VNi (space group P4/mmm), (110) surface, 5.3 Å film
functional: MEAM (force field)
surface energy per unit area: 2.12 J m⁻²

orthorhombic dihafnium nitride (space group Pnnm), (001) surface, 9.6 Å thick
functional: LDA+SOC
remark: doubtful: it includes the strain energy of another functional's geometry
surface energy per unit area: 2.72 J m⁻²

monoclinic niobium diarsenide (space group C2/m), (110) surface, 9.3 Å thick
functional: DFT-PBEsol
surface energy per unit area: 1.54 J m⁻²

orthorhombic FeSiTa (space group Pnma)
functional: DFT (r2SCAN)
lattice parameter a: 6.153 angstrom
b lattice parameter: 3.724 angstrom
c-axis length: 6.890 angstrom
mass density: 11.14 g cm⁻³
nearest-neighbor distance averaged over all atoms: 2.397 angstrom
separation of the closest pair of atoms: 2.277 angstrom
experiment: a = 6.167 Å (Guinier powder X-ray diffraction, on the paper's own axes)